With PET-OMAD-S (machine-learned potential), we obtain for cadmium mercury arsenide (CdHgAs4) (P2221) (superlattice period 2 + 2) a volume per atom of 25 Å³ per atom. With DFT-PBE, we obtain for HfGe (P63/mmc) a volume per atom of 21 Å³ per atom. Calculations on intermetallic NbWAl10 (P312) (superlattice period 1 + 1) with DFT-PBEsol yield a volume per atom of 16 Å³ per atom. With GFN1-xTB (tight binding), we obtain for InAl2As2P (P3m1) a volume per atom of 23 Å³ per atom. Calculations on MgCdSi2As2P2 (C2) (superlattice period 1 + 1) with MACE-MPA-0 (machine-learned potential) yield a volume per atom of 23 Å³ per atom. Experimentally, Ir (Fm-3m) has a volume of 14.15 Å³/atom (diffraction). With RPBE, we obtain for hcp Ir (P63/mmc) a volume per atom of 15 Å³ per atom. Experimentally, CrN (Fm-3m) has a volume of 8.92 Å³/atom (diffraction). With DFT (LDA), we obtain for chromium nitride (CrN) (P63/mmc) a volume per atom of 8 Å³ per atom. With DFT-PBE, we obtain for intermetallic TcNi (P4/nmm) (superlattice period 2 + 2) a volume per atom of 13 Å³ per atom. With SevenNet-0 (machine-learned potential), we obtain for intermetallic Ta2Mo (Fmmm) a volume per atom of 17 Å³ per atom. Calculations on Fe6NiPt (P4/mmm) (1 + 1 superlattice) with EAM (force field) (remark: doubtful: it relaxed to a cell whose proportions differ from the given one's by over 8%) yield a volume per atom of 12 Å³ per atom. Experiment gives LiAg (Pm-3m) a volume of 15.90 Å³/atom (diffraction). Calculations on intermetallic LiAg (R-3m) (superlattice period 1 + 1) with DFT-PBEsol yield a volume per atom of 16 Å³ per atom. Calculations on Pb2SeS (P4/mmm) (superlattice period 1 + 1) with PW91 yield a volume per atom of 28 Å³ per atom.